Calculated properties

NiB (P63/mmc) by PET-OMat-S (machine-learned potential) → V/N 8.5 Å^3/atom [measured: NiB (Cmcm): volume = 8.02 Å³/atom (diffraction)]